{"formula": "terbium iron carbide (TbFeC)", "sg": "No. 131", "xc": "r²SCAN", "density [g/cm³]": 7.82, "energy above competing phases [meV/atom]": 24, "states at Fermi level [per eV per atom]": 0.34}
{"formula": "lanthanum zirconium oxide (LaZrO2)", "sg": "No. 12", "xc": "r²SCAN", "formation energy [eV/atom]": -2.97}
{"formula": "chalcopyrite-ordered In0.5Ga0.5As", "xc": "derived from AFQMC on cohesion (with the RPA's size correction)", "correlation contribution to the cohesive energy [eV per atom]": 1.61}
{"formula": "copper zinc oxide (Cu2ZnO2)", "sg": "No. 19", "xc": "r²SCAN+rVV10", "formation energy [eV/atom]": -0.82}
{"formula": "rhodium platinum indium antimonide (Rh3PtIn2Sb2)", "sg": "No. 10", "xc": "r²SCAN", "volume [Å³/atom]": 19.4}
{"formula": "Ag9Cu3Au4Te6S2", "sg": "R3", "case": "no spin", "xc": "r²SCAN+rVV10", "volume [Å³/atom]": 21.4}
{"formula": "C14 Fe2Ta", "xc": "r²SCAN with spin-orbit coupling, self-consistent", "self-consistent anisotropy constant K in r2SCAN [MJ/m³]": 0.56, "self-consistent anisotropy energy per magnetic atom in r2SCAN [meV]": 0.071}
{"formula": "SiB6", "sg": "No. 12", "experimental value": "SiB6 (Pm-3m): volume 10.06 Å³/atom (diffraction); SiB6 (phase not stated): formation enthalpy -122 kJ/mol", "xc": "a learned potential, on a structure that the potential relaxed and DFT didn't", "volume by a learned potential, on a structure that it relaxed and DFT didn't [Å³ per atom]": 9.09, "formation energy by a learned potential, on a structure that it relaxed and DFT didn't [eV per atom]": 0.217, "energy above rivals by a learned potential, on a structure that it relaxed and DFT didn't [meV per atom]": 237}
{"formula": "tantalum silicide (TaSi)", "sg": "No. 187", "xc": "r²SCAN", "volume [Å³/atom]": 15.8}
{"formula": "(102) HgAg2GeTe4 surface", "sg": "No. 121", "xc": "r²SCAN+rVV10", "surface energy [J/m2]": 0.37}
{"formula": "lead oxide (Pb5O4)", "sg": "No. 129", "xc": "r²SCAN+rVV10", "density [g/cm³]": 9.58, "energy above competing phases [meV/atom]": 15, "cohesive energy [eV/atom]": 4.10, "states at Fermi level [per eV per atom]": 0.05}
{"formula": "ordered Mg1.5Zn0.5Co", "sg": "No. 227", "xc": "r²SCAN+rVV10", "magnetic moment [μB/atom]": 0.00}